DFT results

HSE06 hybrid DFT run on TlHfS2Cl (P21/m, no. 11) finished: theoretical lowest direct bandgap = 2.263 eV
DFT (PBEsol) run on LaAs2 (P21/c) (remark: doubtful: the gap is so narrow that the bands may be crossed or inverted) finished: theoretical lowest direct bandgap = 0.697 eV
HSE06 hybrid DFT run on CdTe (cadmium(II) telluride) (Pnma, no. 62), (001)-oriented surface, 11.5 Å slab finished: theoretical lowest direct bandgap = 2.019 eV [experiment: bulk CdTe (F-43m): band gap = 1.45 eV (bulk)]
MS2 run on Cd4HgS5 (Imm2, no. 44), (010)-oriented surface, 10.3 Å slab finished: theoretical lowest direct bandgap = 1.435 eV
sX-LDA run on HfTeH2 (R3m, no. 160), (11-20)-oriented surface, 5.3 Å slab finished: theoretical lowest direct bandgap = 1.256 eV
HSE06+D3 run on Ga2S3 (digallium trisulfide) (Cmc21, no. 36), two-dimensional crystal, 1 monolayer finished: theoretical lowest direct bandgap = 3.026 eV [experiment: bulk Ga2S3 (monoclinic, Cc): band gap = 3.05 eV (single crystal, 300 K, thermoreflectance)]
r2SCAN meta-GGA run on ScAl5N6 (P31m, no. 157), (10-10)-oriented surface, 9.6 Å slab finished: theoretical lowest direct bandgap = 3.552 eV
DFT (PBEsol) run on RaF2 (Fm-3m), (110) surface, 6.7 Å film finished: theoretical lowest direct bandgap = 5.149 eV
HSE12 run on BaZnO2 (Pna21) finished: theoretical lowest direct bandgap = 4.264 eV
N12-SX run on CdO (cadmium monoxide) (I4/mcm, no. 140), (101)-oriented surface, 8.0 Å slab finished: theoretical lowest direct bandgap = 2.014 eV [experiment: CdO (Fm-3m): smallest direct gap = 2.29 eV (polycrystal, optical, degenerate n-type, annealed at 1000 C, Burstein-shifted, photocurrent spectroscopy)]
HSE06 hybrid DFT run on Cs2MgBr4 (I4/mmm, no. 139) finished: theoretical lowest direct bandgap = 5.102 eV, hole effective mass (harmonic mean over directions) = 1.603 m0
HISS run on CdSe (cadmium(II) selenide) (Pmmn, no. 59) finished: theoretical lowest direct bandgap = 1.935 eV [experiment: CdSe (hexagonal, P63mc): band gap = 1.8 eV]
HISS run on Ba2ZnSn (P21/m, no. 11), (010)-oriented surface, 7.2 Å slab (remark: doubtful: the gap is so narrow that the bands may be crossed or inverted) finished: theoretical lowest direct bandgap = 0.153 eV
HSE06 hybrid DFT run on BeCdSe2 (Pmc21), (010) surface, 13.9 Å film finished: theoretical lowest direct bandgap = 2.658 eV
HSE06 hybrid DFT run on Mg2C3 (dimagnesium tricarbide) (Pnnm, no. 58), (001)-oriented surface, 3.7 Å slab finished: theoretical lowest direct bandgap = 2.252 eV
HSE06+D3 run on InBiS (C2/m, no. 12), two-dimensional crystal, 5L finished: theoretical lowest direct bandgap = 1.297 eV
DFT-LDA run on K2NaNbSe4 (I-42m, no. 121), (100)-oriented surface, 15.9 Å slab (remark: doubtful: the cells may differ in a second way, such as a distortion that only some of them made, so their differences needn't come from the stated change) finished: theoretical lowest direct bandgap = 1.558 eV
N12-SX run on InGa3Al2N6 (P31m) finished: theoretical lowest direct bandgap = 3.622 eV, hole effective mass (harmonic mean over directions) = 0.594 m0
HISS+SOC run on InGa4NAs4 (Cm, no. 8), (010)-oriented surface, 3.9 Å slab finished: theoretical lowest direct bandgap = 2.818 eV
DFT (PBEsol) run on RbAgF2 (R-3m, no. 166) finished: theoretical lowest direct bandgap = 3.496 eV
HSE06 hybrid DFT run on CaMg2S3 (Immm, no. 71) finished: theoretical lowest direct bandgap = 4.170 eV, hole effective mass (harmonic mean over directions) = 0.529 m0
HSE06 hybrid DFT run on In2GaAs3 (C2221, no. 20) finished: theoretical lowest direct bandgap = 0.658 eV
HSE12 run on InAlS2Se (Cmc21, no. 36) finished: theoretical lowest direct bandgap = 3.111 eV
DFT (PBEsol) run on YAgS2, (001) film, about 12 Å thick (on the ordered crystal's own axes), with Se for the outermost S finished: theoretical lowest direct bandgap = 1.860 eV
HSE06 hybrid DFT run on Ge3Si2C (P3m1), (11-20) surface, 7.3 Å film finished: theoretical lowest direct bandgap = 0.453 eV
GW (G0W0@r2SCAN) run on PbZnTe2 (P3m1), sheet, 2 layers finished: theoretical lowest direct bandgap = 2.116 eV
HSE06 hybrid DFT run on KNa2Sb (Fm-3m, no. 225), (110)-oriented surface, 13.6 Å slab finished: theoretical lowest direct bandgap = 0.934 eV [experiment: KNa2Sb (cubic, AlCu2Mn type, Fm-3m): band gap = 1.0 eV (p-type)]
r2SCAN meta-GGA run on Li2ZrO3 (lithium zirconium oxide) (Cmmm, no. 65), (010)-oriented surface, 4.7 Å slab finished: theoretical lowest direct bandgap = 4.607 eV [experiment: bulk Li2ZrO3 (C2/c): smallest direct gap = 5.5 eV (powder, UV-vis diffuse reflectance)]
HSE06 hybrid DFT run on CoPS (Pmn21), (100) surface, 13.4 Å film finished: theoretical lowest direct bandgap = 0.606 eV
DFT (PBEsol) run on RbCdInCl6 (P312, no. 149), (11-20)-oriented surface, 6.7 Å slab finished: theoretical lowest direct bandgap = 3.365 eV
sX-LDA run on YbOBr (ytterbium oxide bromide) (P4/nmm, no. 129), two-dimensional crystal, 2L (remark: 4f levels left out) finished: theoretical lowest direct bandgap = 5.453 eV
HSE06 hybrid DFT run on MgLa2HfO6, (11-20) film, about 11 Å thick finished: theoretical lowest direct bandgap = 5.230 eV